First-principles data

Crystal, Space group, Case, measured, Theory, Remark, Result
Y2InGaN4, Amm2, -, -, HSE12s+SOC, without LO-TO splitting, highest zone-center phonon frequency 622 cm⁻¹
Cu2HgGeS3Te, Cm, -, -, PET-OMat-S (machine-learned potential), -, bulk modulus 58 GPa
ZrTiGe, P4/nmm, -, -, r2SCAN meta-GGA, -, resistivity from phonons at 300 K (in the basal plane) 26.73 μΩ cm; resistivity from phonons at 300 K (along c) 126.4 μΩ cm; electron-phonon coupling constant λ 0.412; electrons' mean free path at 300 K 3.721 nm
MgHg6Se6Te, "R3m, #160", -, -, r2SCAN meta-GGA, -, lowest optical phonon at the zone centre (negative if imaginary) 13.43 cm⁻¹; mean lattice thermal conductivity at 300 K 0.655 W/(m K); lattice thermal conductivity across the c axis at 300 K 0.696 W/(m K); lattice thermal conductivity along the c axis at 300 K 0.572 W/(m K); mean lattice thermal conductivity at 300 K with a single isotope of each element 0.657 W/(m K)
LiLa2AuO2Te2, "P-4m2, #115", under biaxial strain of -0.75% in the (001) plane, -, HSE06 hybrid DFT, -, volume 21.5 Å³ per atom
CdZn2SeTeS, Cm, -, -, r2SCAN meta-GGA, -, transverse speed of sound in a polycrystal 2.085 km/s; elastic Debye temperature 236.5 K
TlPS2Se2, "P1, #1", -, -, HSE06 hybrid DFT, -, volume 28.1 Å³ per atom
Ir5RhSi4, "C2/m, #12", under biaxial strain of +1.2% in the (001) plane, -, r2SCAN meta-GGA, -, "density of states within about 0.2 eV of the Fermi level 0.216 states/eV per atom; energy relative to the unstrained cell 6.553 meV/atom; mean in-plane stress, positive in tension 6.109 GPa"
Ti4ZnInN2, "P-6m2, #187", -, -, DFT (PBEsol), without LO-TO splitting, highest zone-center phonon frequency 614 cm⁻¹
AlSiS3, "C2/m, #12", -, -, r2SCAN+D3(BJ), -, mean electron effective mass 0.42 electron masses
BaCa3O4, Cmmm, -, -, MACE-MPA-0 (machine-learned potential), -, highest zone-centre vibration of the computed cell 462.5 cm⁻¹
silver aluminium sulfide, "P3m1, #156", -, volume = 18.14 Å³/atom (diffraction), DFT (PBEsol), -, volume 17.9 Å³ per atom
MgYAu2, "P4/mmm, #123", -, -, HSE06 hybrid DFT, -, theoretical band gap 0.00 eV
TaTiSi2As2, P4mm, -, -, r2SCAN meta-GGA, -, formation energy -0.62 eV per atom
Cs2Ac2SeS3, "Pm, #6", uniaxial [100] strain of -0.8%, -, DFT (PBEsol), -, "energy relative to the unstrained cell 0.351 meV/atom; uniaxial stress, positive in tension -0.404 GPa"
δ-AuSn, "P6_3/mmc, #194", -, -, HSE06 hybrid DFT, -, lowest optical phonon at the zone centre (negative if imaginary) 50.16 cm⁻¹